TPSS predicts that TaW₂Mo₂ (C2/m, monoclinic) has a calculated band gap of 0.00 eV.
GGA-PBEsol gives GaAl3N4 (Cm) (P3m1 order) a calculated band gap of 3.30 eV. In the lab, Al0.75Ga0.25N (alloy, wurtzite, P63mc) shows a band gap of 5.25 eV (film, 300 K, deep-UV photoluminescence).